Formula  Space group  Case  Functional  Remark  Result  experimental value
pyrochlore Pb2Ta2O7  Fd-3m  -  PBEsol  -  bulk modulus K 167 GPa  -
TaZrSrBaO6  #119  -  HISS+SOC  -  density of states within about 0.4 eV of the Fermi energy 0.177 states/eV per atom  -
zinc-blende GaSb  F-43m  -  rev-vdW-DF2  -  cell volume per atom 30.1 Å³ per atom  -
Ir3NiSi2  I-42d  -  PBEsol+DMFT  -  highest long-lived on-site d-electron moment in the paramagnetic (PM) phase 0.077 μB; instantaneous d-shell moment (maximum over sites) 1.003 μB; quasiparticle mass enhancement 1.080  -
TiF3Cl  #221  -  r²SCAN  -  formation enthalpy -2.63 eV per atom  -
NaSbTe2  Amm2  P1 order with 50% unlike pairs  PET-OMat-S (machine-learned potential)  -  formation enthalpy -0.45 eV per atom  -
monoclinic benzene (C6H6)  P21/c  at 3 GPa  HSE06+D3  doubtful  mh* (harmonic average over directions) 1.880 m_0  -
ZrSc4O  #15  uniaxial strain ∥ [100]: +1.5%  r²SCAN  -  cell volume per atom 20.1 Å³ per atom  -
SnMgP2O8  #12  -  HSE06+BSE  -  lowest direct exciton binding energy 0.712 eV; n_BSE(589 nm) 1.788  -
TlSr3  #123  lattice parameters set to Sr3Al values  LDA  doubtful  density of states within about 0.2 eV of the Fermi energy 0.970 states/eV per atom; average vF 2.952 10⁵ m/s  -
VLi3O4  #121  -  r2SCANh  -  calculated band gap Eg 5.35 eV  VLi3O4 (Pmn21): optical gap = 3.87 eV (single crystal, UV-visible transmission edge)
Ni7Pb  P-6m2  -  AM05  -  net spin moment 0.31 μB/atom  -
Pd4Y3As4  #71  lattice parameters set to Y3Co4As4 values  r²SCAN  -  avg. NN distance rNN 2.483 angstrom; d_avg (Pd site to first-shell neighbours) 2.369 angstrom  -
Ta3As4  #139  -  MACE-MPA-0 (machine-learned potential)  -  bulk modulus K 163 GPa  -
C40H42  #2  -  HSE06+D3(BJ)  doubtful  mh* (harmonic average over directions) 3.803 m_0  -
Co3ScB2  #191  -  vdW-DF2  -  softest optical mode frequency at q = 0 (negative if unstable) 113.3 1/cm  -
Ru6MnTa  #123  -  MACE-MPA-0 (machine-learned potential)  -  formation enthalpy -0.02 eV per atom  -
C12H18Cd2Cl4N6Te2  #2  -  HSE06+D3  doubtful  mh* (harmonic average over directions) 1.492 m_0  -
Ta6VCrMn8  I4/mmm  -  r²SCAN  -  bulk modulus K 255 GPa  -
Ir2FeCr  #47  +3% (001) biaxial strain  LDA  -  density of states within about 0.2 eV of the Fermi energy 1.131 states/eV per atom; average vF 3.319 10⁵ m/s; DOS spin polarization near EF 5.06 %; largest on-site spin moment 1.991 μB; spin-orbit-induced magnetic anisotropy energy (positive for an easy axis) -0.258 meV atom⁻¹; E_MCA/V (easy axis positive) -3.206 MJ/m³  -
MoSnS4  #10  -  rVV10  -  formation enthalpy -0.54 eV per atom  -
ordered In0.5Ga0.5P  #156  -  BEEF-vdW  -  cell volume per atom 23.9 Å³ per atom  -
SnAgZr6  #200  -  PET-OMAD-S (machine-learned potential)  -  bulk modulus K 100 GPa  -
HgZn3S4  P3m1  +2% biaxial strain in the (0001) plane  CHGNet 0.3.0 (machine-learned potential)  -  cell volume per atom 22.3 Å³ per atom  -
Pt2Sn3Se10  #164  +2% equibiaxial strain in (0001), other strain components zero  r2SCAN+D3(BJ)  -  avg. NN distance rNN 2.653 angstrom; minimum first-shell coordination distance d_min of Sn 2.723 angstrom; maximum distance from Sn to its first-shell neighbors 2.729 angstrom  -
1T-NbSe2  #164  -  LDA  -  cell volume per atom 20.3 Å³ per atom  NbSe2 (P-6m2): volume = 21.56 Å³/atom (diffraction)
InKAs  #12  -  MACE-MPA-0 (machine-learned potential)  -  formation enthalpy -0.43 eV per atom  -
C26H20N2O4S4  #15  -  DD-PBE0  -  calculated min. direct gap 2.489 eV  -
PdAgPt4Ge2  #8  -  r²SCAN  -  density of states within about 0.2 eV of the Fermi energy 0.353 states/eV per atom  -
Zn2Hg5Se3Te4  #160  -  Stillinger-Weber (force field)  -  bulk modulus K 49 GPa  -
RuO4  #15  +2% (001) biaxial strain  BEEF-vdW  -  calculated band gap Eg 2.52 eV  -
TeOBr4  #87  lattice parameters set to WOBr4 values  HSE06  -  calculated band gap Eg 0.99 eV  -